In4NPAs2 (Pmm2)
functional: r2SCAN
atomic volume: 24.1 Å³/atom

ZrAuCu4 (F-43m)
functional: EAM (force field)
atomic volume: 13.8 Å³/atom

Pt2Pd2Ni5 (C2/m)
functional: EAM (force field)
atomic volume: 12.5 Å³/atom

Cd6SSe5 (Cmmm)
functional: PET-MAD-S 1.6 (machine-learned potential)
atomic volume: 22.5 Å³/atom

Ni3GeSi2 (P21/m)
functional: r2SCAN
atomic volume: 11.9 Å³/atom

CuAgZnSiSe2Te2 (C2)
functional: r2SCAN
atomic volume: 25.4 Å³/atom

MnP-type PdSi (Pnma)
functional: r2SCAN
atomic volume: 14.8 Å³/atom
measured: volume = 14.65 Å³/atom (diffraction)

BeZnGe2N4 (Ama2)
functional: SevenNet-0 (machine-learned potential)
atomic volume: 10.6 Å³/atom

H2InCl5 (P1)
functional: rev-vdW-DF2
atomic volume: 23.7 Å³/atom

MgTi (P4/nmm)
functional: r2SCAN
atomic volume: 19.4 Å³/atom

Bi8Te3SeS2 (Pm)
functional: rev-vdW-DF2
atomic volume: 31.9 Å³/atom

TaNbVO6 (Cm)
functional: HSE06
atomic volume: 12.5 Å³/atom

SrRuAgP (P4/nmm)
functional: PBEsol
atomic volume: 21.2 Å³/atom

ordered CdTe0.25Se0.75 (P-43m)
functional: r2SCAN
atomic volume: 30.4 Å³/atom

ordered In3Se0.25S0.75 (R-3m)
functional: PET-OMat-S (machine-learned potential)
atomic volume: 26.9 Å³/atom

CaRhPtGa2 (P4/nmm)
functional: r2SCAN
atomic volume: 18.5 Å³/atom

Ca3PBr2Cl (P4/mmm)
functional: LAK
atomic volume: 28.4 Å³/atom

NaOsO3 (Pnma)
functional: PBEsol
atomic volume: 10.7 Å³/atom

In9GaSnPb (Pmm2)
functional: PET-OMAD-S (machine-learned potential)
remark: doubtful: it relaxed to a cell whose proportions differ from the given one's by over 8%
atomic volume: 25.5 Å³/atom

Ti2FeCoSb2 (I-42d)
functional: PET-OMat-S (machine-learned potential)
atomic volume: 17.3 Å³/atom

BaSrIn (F-43m)
functional: PBEsol
atomic volume: 45.0 Å³/atom

Co2Pt3 (Fmmm)
functional: PET-OMat-S (machine-learned potential)
atomic volume: 13.9 Å³/atom

In3Ga3SSe5 (Cm)
functional: rVV10
atomic volume: 27.7 Å³/atom

Sc6Rh5Ge (Immm)
functional: PBEsol
atomic volume: 16.5 Å³/atom

NbSe3 (P21/m)
functional: rev-vdW-DF2
atomic volume: 21.3 Å³/atom

La2AuZnSi2 (P-6m2)
functional: PBEsol
atomic volume: 22.4 Å³/atom

VCoGe (Pnma)
functional: PBEsol
atomic volume: 12.4 Å³/atom

Cu2Mo2O7 (P-1)
functional: PET-MAD-S 1.6 (machine-learned potential)
atomic volume: 12.2 Å³/atom

stannite CuZn2InS4 (I-42m)
functional: vdW-DF3-opt1
atomic volume: 20.1 Å³/atom

Mn3P (Cmcm)
functional: PET-OMat-S (machine-learned potential)
remark: not the ground state
atomic volume: 11.5 Å³/atom
measured: Mn3P (I-4): volume = 12.13 Å³/atom (diffraction)

FeCo3N (R-3m)
functional: r2SCAN
atomic volume: 10.3 Å³/atom

Fe6IrAl (C2/m)
functional: r2SCAN
atomic volume: 12.5 Å³/atom